Computed values

DFT (PBEsol) run on Cd4Zn2Se3S3 (space group Pc), 2 + 2 superlattice finished: average distance from S to its 4 nearest neighbors = 2.469 angstrom, average distance from Se to its 4 nearest neighbors = 2.566 angstrom
SevenNet-0 (machine-learned potential) run on tetragonal BaSrTiRuO6 (space group P4/mmm, no. 123), 2/2 superlattice finished: ΔEf = -2.47 eV per atom
DFT (PBEsol) run on monoclinic HfTiWMoSi4 (space group Pm, no. 6), 2/2 superlattice finished: ρ = 8.515 g cm⁻³, mean nearest-neighbour distance = 2.602 angstrom, unit cell dimension a = 4.820 angstrom, unit-cell edge length b = 3.101 angstrom, lattice parameter c = 16.14 angstrom, conventional unit cell angle β = 90.01 deg
DFT (PBE) run on trigonal MoWN2 (space group P-3m1, no. 164), 3/3 superlattice finished: volume per atom = 10.1 Å³ per atom
DFT (PBEsol) run on orthorhombic BaCaZr2O6 (space group Amm2, no. 38) finished: ΔEf = -3.35 eV per atom
RPBE run on WS2, sheet, two layers, turned 180°, S over S finished: EA = 3.68 eV
DFT (PBEsol) run on tetragonal MnCrRhCo (space group P4/mmm, no. 123), 2/2 superlattice finished: volume per atom = 12.3 Å³ per atom
WC run on 2H-BaMnO3 (space group P63/mmc, no. 194) (remark: not the ground state) finished: total magnetic moment per atom = 0.60 Bohr magnetons per atom
LDA (VWN) run on NiPtFe2 (space group P4/mmm), 2 + 2 superlattice finished: total magnetic moment per atom = 1.62 Bohr magnetons per atom
PET-OMAD-S (machine-learned potential) run on trigonal Pb2CSn (space group P3m1, no. 156) finished: ΔEf = 0.80 eV per atom
DFT (PBE) run on tetragonal ZrTiN2 (space group P4/mmm, no. 123), 3/3 superlattice finished: ρ = 6.316 g cm⁻³, mean nearest-neighbour distance = 2.145 angstrom, unit cell dimension a = 3.148 angstrom, lattice parameter c = 13.30 angstrom, average distance from Zr to its 6 nearest neighbors = 2.252 angstrom, average distance from Ti to its 6 nearest neighbors = 2.193 angstrom
PBE+D3(BJ) run on LaLuGeI2, two-dimensional (2D) nanosheet, 180°-twisted bilayer, I-on-Lu stacking (remark: doubtful) finished: EA = 4.27 eV
DFT-LDA run on NaLaTiSnO6 (space group P4/mmm), 2 + 2 superlattice finished: average electron effective mass = 0.64 m0
DFT-LDA run on WZ InP finished: calculated band gap Eg = 0.66 eV [lab value: InP (P63mc): band gap 1.42 eV (nanostructure, 300 K, photoluminescence)]
DFT (PBEsol) run on CoRhNi2Cu2 (space group P3m1), 1 + 1 superlattice finished: ΔEf = 0.09 eV per atom
PET-OMat-S (machine-learned potential) run on tetragonal CoNiCu2Al4 (space group P4/mmm, no. 123), 1/1 superlattice finished: incompressibility = 138 GPa
HSE06@PBE run on Ga2TeSe, sheet finished: calculated Eg^dir = 1.961 eV
MACE-MPA-0+D3(BJ) (machine-learned potential) run on hexagonal WMoS4 (space group P-6m2, no. 187) finished: volume per atom = 17.9 Å³ per atom
DFT (r2SCAN) run on orthorhombic NbWRe (space group Cmme, no. 67), 2/2 superlattice finished: DOS near EF (about ±0.4 eV) = 0.543 states/eV per atom
DFT-LDA run on ZnSnO2 (space group P4mm), 3 + 3 superlattice finished: volume per atom = 14.6 Å³ per atom
DFT (PBE) run on Sc2InN3 (space group Immm) finished: average electron effective mass = 0.43 m0
DFT (PBE) run on monoclinic PdPtGeSi (space group Pm, no. 6), 2/2 superlattice finished: ΔEf = -0.52 eV per atom
DFT (PBEsol) run on orthorhombic Co2NiPtGe2Si2 (space group Pmm2, no. 25), 1/1 superlattice finished: ΔEf = -0.37 eV per atom
PET-MAD-S 1.6 (machine-learned potential) run on Ba2Ag2BiAs (space group P-3m1), 2 + 2 superlattice finished: volume per atom = 30.6 Å³ per atom